Calculated properties

Crystal	Symmetry	System	Method	Volume per atom [Å³/atom]	measured
ordered Ga0.5Al0.5As	#8	under uniaxial strain of -1.6% in the [100] direction	GFN1-xTB (tight binding)	22.6	-
CuTlO2	R-3m	at 6 GPa	PBE	13.4	-
SrAgBi	#194	-	PET-OMAD-S (machine-learned potential)	29.0	volume = 29.10 Å³/atom (diffraction)
CdZnTe2	P-4m2	-	bond-order (force field)	30.6	-
IrTe2	P-3m1	-	SevenNet-0 (machine-learned potential)	25.1	IrTe2 (C2): volume = 23.77 Å³/atom (100 K, diffraction)
Zn3In2S6	#156	-	PBEsol+D4	20.7	volume = 22.29 Å³/atom (diffraction)
CuAlSn2P4	I-4	-	PBEsol	21.8	-
Zr2V3W4Mo	#35	under uniaxial strain of +3% in the [010] direction	MACE-MPA-0 (machine-learned potential)	16.6	-